Task: estimate the GGA-PBE result for YGa$_{3}$N$_{4}$ (yttrium gallium nitride) (Pm).
Answer: calculated density 5.524 g/cm3, average nearest-neighbor distance ⟨d$_{NN}$⟩ 1.987 Å, a 5.361 Å, unit-cell parameter b 3.366 Å, unit-cell edge length c 5.900 Å and conventional-cell β 90.62 degrees

Q: What does GGA-PBEsol give for the Ag-Li compound AgLi$_{3}$ (P6$_{3}$/mmc)?
A: The calculated density is 3.267 g/cm3, the average nearest-neighbor distance ⟨d$_{NN}$⟩ is 2.772 Å, the a is 5.712 Å, the unit-cell edge length c is 4.631 Å and the mean bond length between the Li site and its 12 nearest neighbours is 2.855 Å.

Task: estimate the r²SCAN+rVV10 result for ScB$_{2}$N$_{3}$ (Fmm2).
Answer: calculated density 3.044 g/cm3, average nearest-neighbor distance ⟨d$_{NN}$⟩ 1.543 Å, a 5.786 Å, unit-cell parameter b 8.461 Å, unit-cell edge length c 4.840 Å and mean bond length between the Sc site and its 3 nearest neighbours 2.049 Å

Task: estimate the GGA-PBEsol result for BSi$_{2}$N (Pmm2).
Answer: calculated density 3.094 g/cm3, average nearest-neighbor distance ⟨d$_{NN}$⟩ 1.783 Å, a 2.599 Å, unit-cell parameter b 3.551 Å, unit-cell edge length c 4.708 Å and mean bond length between the Si site and its 4 nearest neighbours 2.211 Å

Task: estimate the GGA-PBE result for magnesium tin nitride (R3m).
Answer: calculated density 4.901 g/cm3, average nearest-neighbor distance ⟨d$_{NN}$⟩ 2.066 Å, a 3.439 Å, unit-cell edge length c 16.97 Å and mean bond length between the Mg site and its 4 nearest neighbours 2.103 Å

Task: estimate the GGA-PBEsol result for Fe5Co3Mn2 (P4/mmm).
Answer: calculated density 8.661 g/cm3, average nearest-neighbor distance ⟨d$_{NN}$⟩ 2.412 Å, a 2.786 Å, unit-cell edge length c 13.98 Å and mean bond length between the Mn site and its 12 nearest neighbours 2.530 Å

Task: estimate the GGA-PBEsol result for LiCuIn$_{2}$Se$_{4}$ (lithium copper indium selenide) (I$\bar{4}$).
Answer: calculated density 5.159 g/cm3, average nearest-neighbor distance ⟨d$_{NN}$⟩ 2.463 Å, a 5.819 Å, unit-cell edge length c 11.71 Å and mean bond length between the Cu site and its 4 nearest neighbours 2.397 Å

Task: estimate the GGA-PBEsol result for ordered HgS$_{0.5}$Se$_{0.5}$ (P$\bar{4}$m2).
Answer: calculated density 7.809 g/cm3, average nearest-neighbor distance ⟨d$_{NN}$⟩ 2.585 Å, a 4.253 Å, unit-cell edge length c 6.021 Å and mean bond length between the Hg site and its 4 nearest neighbours 2.606 Å

Task: estimate the GGA-PBEsol result for La$_{2}$AlGaSe$_{6}$ (lanthanum aluminum gallium selenide) (P4/mmm).
Answer: calculated density 5.968 g/cm3, average nearest-neighbor distance ⟨d$_{NN}$⟩ 2.634 Å, a 4.889 Å, unit-cell edge length c 9.874 Å and mean bond length between the Se site and its 2 nearest neighbours 2.453 Å

Q: What does GGA-PBEsol give for TaSiC2 (P3m1)?
A: The calculated density is 7.979 g/cm3, the average nearest-neighbor distance ⟨d$_{NN}$⟩ is 1.959 Å, the a is 3.193 Å, the unit-cell edge length c is 16.48 Å and the mean bond length between the Ta site and its 4 nearest neighbours is 2.066 Å.

Task: estimate the GGA-PBE result for Na$_{4}$RhO$_{4}$ (sodium rhodium oxide) (I4/m).
Answer: calculated density 3.434 g/cm3, average nearest-neighbor distance ⟨d$_{NN}$⟩ 2.092 Å, a 7.277 Å, unit-cell edge length c 4.727 Å and mean bond length between the Rh site and its 4 nearest neighbours 1.928 Å

Task: estimate the GGA-PBE result for Cu2InAlS4 (P-3m1).
Answer: calculated density 3.895 g/cm3, average nearest-neighbor distance ⟨d$_{NN}$⟩ 2.243 Å, a 3.743 Å, unit-cell edge length c 13.95 Å and mean radius of the first coordination shell around the sulfur site 2.350 Å

Q: What does GGA-PBEsol give for As$_{3}$Sb (Pm)?
A: The calculated density is 6.175 g/cm3, the average nearest-neighbor distance ⟨d$_{NN}$⟩ is 2.580 Å, the a is 4.165 Å, the unit-cell parameter b is 3.918 Å, the unit-cell edge length c is 5.729 Å and the conventional-cell β is 94.61 degrees.

Q: What does GGA-PBEsol give for rhombohedral BaBiO3 (R-3)?
A: The calculated density is 7.948 g/cm3, the average nearest-neighbor distance ⟨d$_{NN}$⟩ is 2.267 Å, the a is 6.191 Å, the unit-cell edge length c is 14.89 Å and the closest interatomic contact involving bismuth is 2.144 Å.
In the lab, BaBiO3 (R-3) shows a = 6.173, c = 15.015 Å (diffraction). In the lab, BaBiO3 (orthorhombic) shows a density of 7.88 g/cm³.

Task: estimate the GGA-PBEsol result for Na2Mg2CSe (Pmm2).
Answer: calculated density 2.364 g/cm3, average nearest-neighbor distance ⟨d$_{NN}$⟩ 2.455 Å, a 4.053 Å, unit-cell parameter b 4.606 Å, unit-cell edge length c 6.983 Å and mean bond length between the Se site and its 3 nearest neighbours 2.600 Å

Task: estimate the GGA-PBE result for SnSrZr$_{2}$O$_{6}$ (tin strontium zirconium oxide) (Amm2).
Answer: calculated density 5.437 g/cm3, average nearest-neighbor distance ⟨d$_{NN}$⟩ 2.114 Å, a 8.305 Å, unit-cell parameter b 5.899 Å, unit-cell edge length c 6.044 Å and mean bond length between the Sn site and its 12 nearest neighbours 2.989 Å

Q: What does GGA-PBE give for TaCrN$_{2}$ (tantalum chromium nitride) (P3m1)?
A: The calculated density is 9.166 g/cm3, the average nearest-neighbor distance ⟨d$_{NN}$⟩ is 1.931 Å, the a is 3.149 Å, the unit-cell edge length c is 5.504 Å and the mean bond length between the Cr site and its 4 nearest neighbours is 1.891 Å.

Task: estimate the r²SCAN result for Hg$_{3}$SeTe$_{2}$ (C222).
Answer: calculated density 8.633 g/cm3, average nearest-neighbor distance ⟨d$_{NN}$⟩ 2.804 Å, a 4.583 Å, unit-cell parameter b 7.714 Å, unit-cell edge length c 10.18 Å and mean bond length between the Hg site and its 4 nearest neighbours 2.827 Å

Task: estimate the GGA-PBE result for BST50 (Fm$\bar{3}$m) (-3% biaxial strain parallel to (001)).
Answer: calculated density 5.681 g/cm3, average nearest-neighbor distance ⟨d$_{NN}$⟩ 2.114 Å, d$_{min}$(Sr–first shell) 2.733 Å, maximum distance from Sr to its first-shell neighbors 2.809 Å and out-of-plane strain ε$_{⊥}$ for the (001) orientation 2.289 %

Q: What does GGA-PBE give for MnMoCS (P$\bar{6}$m2)?
A: The calculated density is 6.792 g/cm3, the average nearest-neighbor distance ⟨d$_{NN}$⟩ is 2.190 Å, the a is 3.143 Å, the unit-cell edge length c is 11.14 Å and the mean bond length between the Mn site and its 3 nearest neighbours is 2.054 Å.

Q: What does GGA-PBEsol give for indium sulfide (Cc)?
A: The calculated density is 4.260 g/cm3, the average nearest-neighbor distance ⟨d$_{NN}$⟩ is 2.457 Å, the a is 11.96 Å, the unit-cell parameter b is 6.932 Å, the unit-cell edge length c is 7.345 Å and the conventional-cell β is 123.5 degrees.
When In2S3 (I41/amd) is measured, the density is 4.63 g/cm³.

Task: estimate the GGA-PBEsol result for cubic iron(III) fluoride (Pm$\bar{3}$m) (+1.6% biaxial strain parallel to (001)).
Answer: calculated density 3.166 g/cm3, average nearest-neighbor distance ⟨d$_{NN}$⟩ 1.942 Å, d$_{min}$(Fe–first shell) 1.923 Å, maximum distance from Fe to its first-shell neighbors 1.961 Å and out-of-plane strain ε$_{⊥}$ for the (001) orientation -0.379 %
Experimentally, unstrained FeF3 (D0_12, R-3c) has a density of 3.52 g/cm³.

Task: estimate the r²SCAN result for the K-Sn compound KSn$_{2}$ (Fd$\bar{3}$m).
Answer: calculated density 4.910 g/cm3, average nearest-neighbor distance ⟨d$_{NN}$⟩ 3.394 Å, a 9.078 Å and mean bond length between the Sn site and its 6 nearest neighbours 3.210 Å

Task: estimate the GGA-PBEsol result for RbScTa2O6 (I-42m).
Answer: calculated density 7.984 g/cm3, average nearest-neighbor distance ⟨d$_{NN}$⟩ 2.114 Å, a 5.529 Å, unit-cell edge length c 8.007 Å and mean bond length between the Ta site and its 6 nearest neighbours 2.031 Å

Q: What does GGA-PBEsol give for zirconium(IV) nitride (I$\bar{4}$3d)?
A: The calculated density is 5.022 g/cm3, the average nearest-neighbor distance ⟨d$_{NN}$⟩ is 2.063 Å, the a is 7.583 Å and the mean bond length between the Zr site and its 4 nearest neighbours is 2.063 Å.
In the lab, Zr3N4 (cubic (c-Zr3N4), I-43d) shows a density of 7.15 g/cm³.

Task: estimate the r²SCAN+rVV10 result for GaBN$_{2}$ (P$\bar{6}$m2).
Answer: calculated density 3.603 g/cm3, average nearest-neighbor distance ⟨d$_{NN}$⟩ 1.689 Å, a 2.926 Å, unit-cell edge length c 6.749 Å and mean bond length between the Ga site and its 3 nearest neighbours 1.689 Å

Task: estimate the r²SCAN+D3(BJ) result for zinc selenide (P4/nmm).
Answer: calculated density 5.418 g/cm3, average nearest-neighbor distance ⟨d$_{NN}$⟩ 2.502 Å, a 4.069 Å and closest interatomic contact involving zinc 2.502 Å
Experiment gives ZnSe (cubic, F-43m) a density of 5.26 g/cm³.

Q: What does GGA-PBEsol give for bismuth scandate (P4mm)?
A: The calculated density is 7.038 g/cm3, the average nearest-neighbor distance ⟨d$_{NN}$⟩ is 2.057 Å, the a is 3.802 Å, the unit-cell edge length c is 4.928 Å and the mean bond length between the Sc site and its 6 nearest neighbours is 2.190 Å.

Task: estimate the GGA-PBE result for RbAgGeF$_{6}$ (P3m1).
Answer: calculated density 4.085 g/cm3, average nearest-neighbor distance ⟨d$_{NN}$⟩ 2.025 Å, a 5.765 Å, unit-cell edge length c 5.365 Å and mean bond length between the Ag site and its 12 nearest neighbours 2.925 Å

Task: estimate the GGA-PBEsol result for CaCd$_{2}$ZnO$_{4}$ (calcium cadmium zinc oxide) (P3m1).
Answer: calculated density 5.364 g/cm3, average nearest-neighbor distance ⟨d$_{NN}$⟩ 2.104 Å, a 3.556 Å, unit-cell edge length c 11.15 Å and mean bond length between the Ca site and its 4 nearest neighbours 2.183 Å

Task: estimate the GGA-PBEsol result for wurtzite cadmium selenide (P6$_{3}$mc).
Answer: calculated density 5.671 g/cm3, average nearest-neighbor distance ⟨d$_{NN}$⟩ 2.629 Å, a 4.296 Å, unit-cell edge length c 7.013 Å and mean bond length between the Cd site and its 4 nearest neighbours 2.630 Å
Measurements on it find a density of 5.6738 g/cm³ (wurtzite, 298 K, X-ray density) and a = 6.05 Å.

Q: What does GGA-PBE give for rutile-type tungsten dioxide?
A: The calculated density is 10.56 g/cm3, the average nearest-neighbor distance ⟨d$_{NN}$⟩ is 1.985 Å, the a is 5.008 Å, the unit-cell edge length c is 2.706 Å and the mean bond length between the W site and its 6 nearest neighbours is 2.037 Å.
Experimentally, WO2 (P21/c) has a density of 10.8 g/cm³.